DFT results

* LiOsO4 (space group C2/m): r²SCAN energy of formation -1.3 eV per atom
* K2MgHfSe4 (space group P2/m): r²SCAN+rVV10 energy of formation -1.6 eV per atom
* orthorhombic Pt$_{6}$CaB$_{2}$ (space group #63): GGA-PBE energy of formation -0.4 eV per atom
* monoclinic HgK$_{4}$O$_{3}$ (space group #12): HSE calculated band gap 2.3 eV
* monoclinic NbThO$_{4}$F (space group #15): r²SCAN volume 16 Å³ per atom
* tetragonal Co$_{6}$Fe$_{3}$Pr$_{2}$Si$_{9}$ (space group #139): GGA-PBEsol energy of formation -0.7 eV per atom
* tetragonal BeCaH$_{4}$ (space group #141): r²SCAN density 1.36 g/cm³, energy above competing phases 48 meV/atom, cohesive energy 2.95 eV/atom
* demicheleite-(Cl) (BiSCl) (space group #62): HSE calculated least direct gap 2.65 eV [expt.: band gap 1.9 eV (powder)]
* orthorhombic PdCuKO$_{2}$ (space group #74): r²SCAN volume 17 Å³ per atom
* LiLuTe2 (space group R-3m): HSE calculated least direct gap 3.17 eV
* cubic RhTcHf$_{2}$ (space group #225): r²SCAN net moment 0.0 μB per atom
* rhombohedral ArCaCl$_{2}$ (space group #166): r²SCAN+rVV10 volume 31 Å³ per atom
* rhombohedral Li$_{2}$CsP (space group #166): r²SCAN net moment 0.0 μB per atom
* orthorhombic Nb$_{2}$EuCsO$_{7}$ (space group #25): r²SCAN largest atomic moment 6.15 μB, magnetisation 0.41 T, size of the spin polarisation at Fermi level 100 %, lead of parallel spins over the best other order 11 meV per magnetic atom
* CoNi14In7 (space group Cm): r²SCAN energy of formation -0.1 eV per atom
* orthorhombic Cu$_{2}$Ba$_{3}$S$_{2}$F$_{4}$ (space group #69): HSE calculated band gap 3.0 eV